Computed values

compound, space group, system, functional, remark, result, expt.
orthorhombic O15 Sr1 V10, Cmce, +1% uniaxial deformation along [010], r²SCAN, doubtful, wavenumber of the lowest-lying optical phonon at the Brillouin zone centre (negative if imaginary) 40.11 cm^-1, -
tetragonal O2 Te1, P-421m, -, DSH, -, theoretical Eg^dir 5.984 eV, "O2 Te1 (alpha-O2 Te1 (paratellurite), P41212): smallest direct gap 3.79 eV (powder, diffuse reflectance spectroscopy)"
cubic Te1 Ti3, Pm-3n, -, r2SCAN+SOC, -, formation energy per atom -0.38 eV per atom, -
monoclinic C1 Fe2 Ge2 Hf1 Y1, Cm, under 5 GPa pressure, GGA-PBEsol, -, cell volume per atom 14.1 Å³/atom, -
monoclinic Co3 Fe1 Si2, Cm, ordered Cm structure with 53% unlike-atom pairs, PBEsol+DMFT, -, theoretical bandgap 0.00 eV, -
orthorhombic Al5 Co1 Cu2 Ni1 Ru1, Amm2, "uniaxial [001] strain of -3.6%, laterally clamped", GGA-PBEsol, -, theoretical bandgap 0.00 eV, -
tetragonal Br2 F1 H1 Sr2, P-4m2, -, PET-MAD-S 1.6 (machine-learned potential), -, bulk modulus B0 39 GPa, -
triclinic C1 Ge4 Si1 Sn4, P1, -, optPBE-vdW, -, cell volume per atom 25.1 Å³/atom, -
Pt7Ni5, Pmm2, -, HSE12, -, theoretical bandgap 0.00 eV, -
orthorhombic Co3 Mo1 Ni1 Si7, Pmm2, -, PET-OMat-S (machine-learned potential), -, cell volume per atom 13.3 Å³/atom, -
HfTiMoPd, P4mm, +2.4% biaxial strain in the (001) plane, GGA-PBEsol, -, cell volume per atom 16.9 Å³/atom, -
Rb2SBr4, I4/mmm, -, GGA-PBEsol, -, shear modulus (VRH average) 6.13 GPa; VRH Young's modulus 15.39 GPa; elastic stiffness c11 18.39 GPa; elastic stiffness c12 5.46 GPa; elastic stiffness c13 6.93 GPa, -
orthorhombic C1 Ta2, Pnma, -, SevenNet-l3i5 (machine-learned potential), -, cell volume per atom 14.1 Å³/atom, "C1 Ta2 (P-3m1): volume 13.77 Å³/atom (293 K, diffraction)"
TaW3S5Te3, P3m1, -2.25% biaxial strain in the (0001) plane, r2SCAN+D3(BJ), -, unit-cell parameter a 3.264 Å; c lattice constant 26.14 Å; crystallographic density Dx 8.783 g/cm3; average nearest-neighbor distance ⟨dNN⟩ 2.491 Å; d_min(Ta–first shell) 2.449 Å; maximum first-shell Ta–neighbour separation r_max 2.456 Å, -
tetragonal Al1 Ba1 Cu1 Lu1 O5, P4mm, -, LDA, -, density of states N(E) averaged over approximately EF ± 0.2 eV 0.083 states/eV per atom, -
tetragonal Au1 Li8, I4/mmm, -, PET-MAD-S 1.6 (machine-learned potential), -, shear modulus (VRH average) 12.33 GPa; VRH Young's modulus 31.01 GPa; elastic stiffness c11 40.83 GPa; elastic stiffness c12 4.92 GPa; elastic stiffness c13 16.36 GPa; elastic stiffness c33 36.13 GPa, -
orthorhombic Fe1 O2 Zn1, Pmmm, -, EV93, -, magnetic moment 0.00 μ_B/atom, -
monoclinic B4 Ta3 W1, Cm, Imm2 configuration, MACE-MPA-0 (machine-learned potential), -, energy difference ΔE with respect to the Cm ordered configuration 0.498 meV per atom, -
tetragonal Li2 Rb1 Te2 Tl1, P4mm, -, GGA-PBEsol, -, harmonic mean of the directional hole effective masses 0.437 mₑ; shear modulus (VRH average) 5.29 GPa; VRH Young's modulus 14.19 GPa; elastic stiffness c11 35.16 GPa; elastic stiffness c12 3.67 GPa, -
trigonal Ba3 Nb1 O9 Sr1 Ta1, P3m1, +3% (0001) biaxial strain, HSE, -, lattice strain Δd/d0 of the (0001) planes -3.680 %, -
Pt2Ge2TeSe, P21, +1% uniaxial strain along [010], HSE, -, cell volume per atom 19.5 Å³/atom, -
tetragonal Al2 Lu1 Pt2, P4/nmm, -, GGA-PBEsol, doubtful, density of states N(E) averaged over approximately EF ± 0.2 eV 0.455 states/eV per atom, -
tetragonal B1 C1 Fe1 Hf1, P4/nmm, -, GGA-PBEsol, not the ground state, density of states N(E) averaged over approximately EF ± 0.2 eV 0.327 states/eV per atom; electron spin polarization in an energy window around EF -41.23 %; maximum spin magnetic moment on a single atom 1.375 μ_B; MAE per atom (> 0 for easy axis) 0.046 meV per atom; magnetocrystalline anisotropy energy per unit volume (positive values favor an easy axis) 0.722 MJ/m³; element-resolved orbital moment for the most magnetic element 0.045 μ_B, -
Cd3MnTe4, R3m, -, SevenNet-l3i5 (machine-learned potential), without LO-TO splitting, highest phonon wavenumber at q = 0 (without LO–TO splitting) 173 cm^-1, -
tetragonal CHN, I4mm, under 1 GPa pressure, LDA, -, cell volume per atom 9.9 Å³/atom, -
hexagonal Co1 Si1 Ti1, P-62m, -1.5% (10-10) biaxial strain, r²SCAN, -, c lattice constant 3.649 Å; crystallographic density Dx 5.978 g/cm3; average nearest-neighbor distance ⟨dNN⟩ 2.378 Å; d_min(Ti–first shell) 2.532 Å; maximum first-shell Ti–neighbour separation r_max 3.099 Å; lattice strain Δd/d0 of the (10-10) planes 1.190 %, -
trigonal Cu1 I1 O6 Sr1, P-31c, -1% (0001) biaxial strain, r²SCAN, -, cell volume per atom 13.5 Å³/atom, -
monoclinic O4 W1 Zn1, P2/c, -, r²SCAN, -, me* 1.43 mₑ, -
orthorhombic Mo3 Ni1 W2, Pmmm, -, GGA-PBEsol, -, cell volume per atom 14.9 Å³/atom, -
tetragonal Mo5 Nb2, I4/mmm, -, SG4, -, density of states N(E) averaged over approximately EF ± 0.2 eV 0.539 states/eV per atom, -
CuAu-ordered CuInS2, -, -0.5% uniaxial deformation along [110], HSE, -, unit-cell parameter a 3.938 Å; c lattice constant 5.525 Å; crystallographic density Dx 4.699 g/cm3; average nearest-neighbor distance ⟨dNN⟩ 2.373 Å; d_min(S–first shell) 2.339 Å; maximum first-shell S–neighbour separation r_max 2.476 Å, "unstrained CuInS2 (chalcopyrite, I-42d): density 4.75 g/cm³; unstrained CuInS2 (P-4m2): a = 3.932, c = 5.498 Å (single crystal, single-crystal X-ray diffraction)"
cubic Fe4 Mn1 Ti1, F-43m, -, vdW-DF2, doubtful, density of states N(E) averaged over approximately EF ± 0.2 eV 0.874 states/eV per atom; electron spin polarization in an energy window around EF 17.71 %; maximum spin magnetic moment on a single atom 3.313 μ_B, -